Computed values

| crystal | space group | case | theory | remark | net magnetization [μ_B/atom] | experimental value |
|---|---|---|---|---|---|---|
| orthorhombic Fe3Co2Ni | Cmmm, No. 65 | - | DFT-PBEsol | - | 2.0 | - |
| monoclinic MnFe2CoNi8 | C2/m, No. 12 | +2% uniaxial strain along [100] | DFT-PBEsol | - | 1.3 | - |
| monoclinic Ag2FeO2F | C2/m, No. 12 | - | DFT-r2SCAN | - | 0.0 | - |
| half-Heusler MnPtSb | - | - | DFT (LDA) | - | 1.3 | saturation moment per atom 1.373 μB (half-Heusler, MgAgAs-type C1b, single crystal, 2 K, SQUID-VSM magnetometry) |
| monoclinic Fe5Ni2 | C2/m, No. 12 | - | DFT-PBE | - | 1.9 | - |
| La2FeAlO6 | R-3 | - | r²SCAN+rVV10 | not the ground state | 0.5 | - |
| Co3GeSnS2 | R-3m | -1% biaxial strain in the (0001) plane | DFT-PBEsol | - | 0.0 | - |
| tetragonal FePt2Ni | P4/mmm, No. 123 | - | DFT-r2SCAN | - | 1.3 | - |